BaMgSb in I4/mmm / r2SCAN / average volume per atom 33 Å^3/atom
NbTiSb in P4/nmm / PET-MAD-S 1.6 (machine-learned potential) / average volume per atom 19 Å^3/atom
AlIn3Te4 in I422 / HSE06 / average volume per atom 31 Å^3/atom
BaSrPdAg in No. 38 / r2SCAN / average volume per atom 31 Å^3/atom
ordered SnS0.4Se0.4Te0.2 in No. 160, (10-10) biaxial strain, ε = -2.4% / HSE03 (remark: doubtful: the cell's symmetry or starting geometry may have kept it from a lower structure) / average volume per atom 27 Å^3/atom
strontium dioxide in No. 205 / SevenNet-0 (machine-learned potential) / average volume per atom 16 Å^3/atom; vs expt.: SrO2 (I4/mmm): volume = 13.76 Å³/atom (diffraction)
LaY2ZrO in No. 123 / SCAN / average volume per atom 24 Å^3/atom
RuNi3Si8 in Pm-3m, +1.6% biaxial strain in the (001) plane / GFN1-xTB (tight binding) / average volume per atom 15 Å^3/atom
K2GaO2F in No. 164 / BEEF-vdW / average volume per atom 14 Å^3/atom
ordered In0.25Ga0.5Al0.25Sb in No. 12 / MACE-MPA-0 (machine-learned potential) / average volume per atom 25 Å^3/atom
Sr3PbS in No. 221 / SOGGA11 / average volume per atom 39 Å^3/atom
LiAgGa2Se3Te in No. 1 / r2SCAN / average volume per atom 26 Å^3/atom
B1 lead(II) selenide / PET-MAD-S 1.6 (machine-learned potential) / average volume per atom 30 Å^3/atom; vs expt.: volume = 28.45 Å³/atom (120 K, diffraction)
ordered MgTe0.25Se0.75 in No. 221, (111) biaxial strain, ε = -1% / HSE06 / average volume per atom 22 Å^3/atom
Ta2P3 in No. 187 / HSE06 / average volume per atom 17 Å^3/atom
anatase titania / PBEsol / average volume per atom 11 Å^3/atom; vs expt.: volume = 11.36 Å³/atom (diffraction)
CsCl-type InLa in Pm-3m / PET-OMAD-S (machine-learned potential) / average volume per atom 29 Å^3/atom
HfPdGe2 in No. 123 / HSE06 / average volume per atom 17 Å^3/atom
RbMg4P2Bi in No. 166 / HSE06 / average volume per atom 27 Å^3/atom
Mo3Ag in No. 10 / PET-OMat-S (machine-learned potential) / average volume per atom 16 Å^3/atom
NaAuPbSe2 in No. 13 / OFR2 / average volume per atom 26 Å^3/atom
Na4ZnAs2 in R-3m / WC / average volume per atom 27 Å^3/atom
YCuSnSe2S in Cc, +2.4% biaxial strain in the (100) plane / SevenNet-l3i5 (machine-learned potential) / average volume per atom 25 Å^3/atom
ordered Si0.5Ge0.5 in No. 187, under 3 GPa / PBEsol / average volume per atom 21 Å^3/atom
Cd2BeZnS3Se in Pm / PBEsol / average volume per atom 21 Å^3/atom
ordered Sn0.1Si0.9 in No. 44 / PET-OMAD-S (machine-learned potential) / average volume per atom 21 Å^3/atom
AuInTe4 in No. 12 / SevenNet-0 (machine-learned potential) / average volume per atom 30 Å^3/atom
trigonal BaSi2 in P-3m1, at 2 GPa / HSE06 / average volume per atom 24 Å^3/atom; vs expt.: BaSi2 (P-3m1) at ambient pressure: volume = 25.20 Å³/atom (diffraction)
Cu2ZrTe3 in No. 12, under 8 GPa / HSE06 / average volume per atom 22 Å^3/atom
ZnAlSbTe in No. 160, -1% uniaxial deformation along [1-100] / r2SCAN / average volume per atom 29 Å^3/atom
CsAgPtF6 in No. 149 / LDA / average volume per atom 19 Å^3/atom
ordered InSb0.75P0.25 in No. 215 / PET-OMAD-S (machine-learned potential) / average volume per atom 32 Å^3/atom